At the DFT-HSE06 level, MgInAlSe$_{2}$S$_{2}$ (C2, #5) shows a theoretical band gap of 3.05 eV.

According to B1WC, cadmium oxide (P6$_{3}$/m, #176) has a theoretical band gap of 1.39 eV. In experiments on CdO (Fm-3m), the optical gap is 2.29 eV (polycrystal, direct, Burstein-shifted, electron concentration 0.9 to 1.6e20 cm-3, photocurrent quantum yield spectra).

According to DFT-PBEsol, CaHgF$_{4}$ (P4/mmm, #123) has a theoretical band gap of 2.37 eV.

According to DFT-PBEsol, CaYZn (Cm, #8) (remark: doubtful: it relaxed to a cell whose proportions differ from the given one's by over 8%) has a theoretical band gap of 0.00 eV.

According to r²SCANh, K2Ca2PAs (P4mm) has a theoretical band gap of 2.44 eV.

According to DFT-PBEsol, LaPdNi4 (Cmmm) has a theoretical band gap of 0.00 eV.

According to CAM-B3LYP, Na2TlInF6 (R3) (+3% shear strain between [0001] and [11-20]) has a theoretical band gap of 8.11 eV.

At the rVV10 level, Cd6SSeTe4 (P3m1) shows a theoretical band gap of 0.00 eV.

At the DFT-HSE06 level, TiRh$_{5}$ (Cmmm, #65) (uniaxial strain ∥ [001]: +2%, transverse dimensions constant) shows a theoretical band gap of 0.00 eV.

At the DD-RSH-CAM level, AlAsO4 (P3121) shows a theoretical band gap of 9.41 eV.

At the DFT-HSE06 level, NbMo2C (Cmcm) shows a theoretical band gap of 0.00 eV.

At the HISS level, Mg2Sc2MoWO8 (C2/m) (remark: not the ground state; doubtful: the cells may be in different spin or electronic states, so their differences needn't come from the stated change) shows a theoretical band gap of 2.88 eV.

According to DFT (LDA), ordered Na$_{1.75}$Li$_{0.25}$O (P$\bar{4}$3m, #215) has a theoretical band gap of 2.39 eV.

At the DFT-HSE06 level, Al3AsSb2 (Imm2) (at 1.5 GPa) shows a theoretical band gap of 1.63 eV.

According to DFT-HSE06, CsLuO$_{2}$ (P6$_{3}$/mmc, #194) has a theoretical band gap of 4.02 eV.

According to M06-2X, ordered Zn$_{0.5}$Hg$_{0.5}$S (Pmn2$_{1}$, #31) (-0.75% biaxial strain parallel to (001)) has a theoretical band gap of 3.94 eV.

According to r²SCAN+rVV10, SBr (Aea2, #41) (external pressure of 2 GPa) has a theoretical band gap of 1.83 eV.

According to DD-r²SCANH, indium monotelluride (C2/m, #12) has a theoretical band gap of 1.16 eV. As measured, InTe (tetragonal TlSe-type, I4/mcm) has a band gap of 0.4 eV (77 K, scanning tunnelling spectroscopy).

According to PBEsol0, ordered CdSn$_{0.5}$Ge$_{0.5}$As$_{2}$ (I$\bar{4}$, #82) has a theoretical band gap of 1.04 eV.

At the WC level, ordered Rb$_{2}$S$_{0.5}$Se$_{0.5}$ (P4/mmm, #123) shows a theoretical band gap of 1.95 eV.

At the DFT-HSE06 level, Ga3BP4 (R3m) shows a theoretical band gap of 1.49 eV.

According to DFT-HSE06, LiInF4 (Cmmm) has a theoretical band gap of 6.55 eV.

At the BEEF-vdW level, orthorhombic tungsten trioxide (Pbcn, #60) shows a theoretical band gap of 1.68 eV. Experiment gives WO3 (P21/c) a band gap of 2.68 eV (bulk).

According to GW (G0W0 from PBE), hydrogen bromide phase III (external pressure of 0.5 GPa) has a theoretical band gap of 7.27 eV.